Simulation summary

When Mo3ReS6Se2 in Imm2, no. 44 is calculated with r²SCAN+D3(BJ), the lattice parameter along the a axis is 3.213 angstrom, the unit-cell edge length b is 24.98 angstrom and the unit-cell parameter c is 5.559 angstrom. When zinc at the gallium position (Zn_Ga) (site 2 of 2) in In3Ga2Al3N8 in Cmm2, no. 35 (1 in every 4 substituted) is calculated with r2SCAN, the lattice parameter along the a axis is 6.512 angstrom, the unit-cell edge length b is 6.536 angstrom, the unit-cell parameter c is 9.390 angstrom, the average nearest-neighbor distance at the 4-coordinate dopant site is 2.020 angstrom and the lattice volume change on a per-atom basis is 0.314 %. When Cd substituting for Si in NiSi2 in Fm-3m (1 in 32) is calculated with r2SCAN, the lattice parameter along the a axis is 5.403 angstrom, the average nearest-neighbor distance at the 4-coordinate dopant site is 2.513 angstrom and the lattice volume change on a per-atom basis is 1.293 %. We ran PBEsol on GdCuOSe in P4/nmm, no. 129 and found that its lattice parameter along the a axis is 3.876 angstrom, its unit-cell parameter c is 8.570 angstrom, its ρ_calc is 8.145 g cm⁻³, its ⟨d_NN⟩ is 2.366 angstrom and its minimum nearest-neighbour distance is 2.256 angstrom. Experimentally, it has a = 3.921 Å.